First-principles data

DFT-LDA gives FeF4 [Cmmm, no. 65] (remark: not the ground state) a net moment of 0.0 μB per atom. HSE06 hybrid DFT predicts that Fe8Co2AlSn [I4/mmm, no. 139] has a net moment of 2.2 μB per atom. PBEsol+SOC gives ErRh2PtB [P4/mmm, no. 123] a net moment of 0.5 μB per atom. r2SCAN meta-GGA gives NaMoTl2F6 [Fm-3m, no. 225] (+2% biaxial strain in the (111) plane, other dimensions held) a net moment of 0.3 μB per atom. MS0 predicts that MnBeZn2O4 [I-42m, no. 121] has a net moment of 0.6 μB per atom. In the lab, Fe3Pt (Pm-3m) shows a saturation moment per atom of 2.2 μB (Cu3Au (L1_2) type, ordered, extrapolated to 0 K, magnetization). PBEsol+SOC predicts that L12 Fe3Pt [Pm-3m, no. 221] has a net moment of 2.1 μB per atom. rVV10 gives TiVS2Te2 [P-6m2] a net moment of 0.2 μB per atom. TM predicts that CaFe2Al3 [P4/mmm, no. 123] has a net moment of 0.6 μB per atom. DFT-LDA gives RuCuBi2O6 [R3, no. 146] (at 4 GPa) (remark: not the ground state) a net moment of 0.0 μB per atom. r2SCAN meta-GGA gives Ir4Co [I4/m, no. 87] a net moment of 0.5 μB per atom. r2SCAN meta-GGA predicts that Sr2ScRuO6 [Fm-3m, no. 225] (on the lattice of Ba2ScRuO6) has a net moment of 0.3 μB per atom. Measurements on PdNiF6 (R-3) find a saturation moment per atom of 0.177 μB (LiSbF6 type, 4.2 K, magnetization vs 1/H). PBEsol+SOC predicts that PdNiF6 [R-3, no. 148] has a net moment of 0.2 μB per atom. HSE03 gives Ir2MnAl [P4/mmm, no. 123] a net moment of 1.1 μB per atom. r2SCAN meta-GGA predicts that SrPbFeBiO6 [F-43m] (remark: not the ground state; doubtful: the run may have ended in a false, metastable or unconverged electronic or spin state) has a net moment of 0.3 μB per atom. r2SCAN meta-GGA predicts that CaFe2Si2 [I4/mmm, no. 139] (+2% uniaxial strain along [100]) has a net moment of 0.8 μB per atom. HSE06 hybrid DFT predicts that AgCoIn2Bi2 [F222, no. 22] (remark: doubtful: it relaxed to a cell whose proportions differ from the given one's by over 8%) has a net moment of 0.3 μB per atom. DFT (PBEsol) gives CoNi5 [P4/mmm, no. 123] (+0.8% uniaxial strain along [110]) a net moment of 0.8 μB per atom. r²SCAN+D3(BJ) gives beta-TiBr3 (remark: doubtful: the k-mesh, or the interpolation on it, may be too coarse) a net moment of 0.0 μB per atom. vdW-DF-cx predicts that CaRuO4 [I41/a, no. 88] has a net moment of 0.0 μB per atom. MS2 gives RuSi [P4/nmm, no. 129] (on the lattice of PtSi) a net moment of 0.3 μB per atom. HSE06 hybrid DFT gives LaFe2Al [R-3m] a net moment of 1.2 μB per atom. Experimentally, unstrained Mn2CoSn (F-43m) has a saturation moment per atom of 0.745 μB (polycrystal, 5 K, SQUID). WC predicts that Mn2CoSn [F-43m, no. 216] (+2.4% uniaxial strain along [111], other dimensions held) has a net moment of 2.0 μB per atom. TM gives Heusler FeCo2In [Fm-3m, no. 225] a net moment of 1.3 μB per atom. HSE12s gives GdLiO2 [R-3m, no. 166] a net moment of 1.8 μB per atom.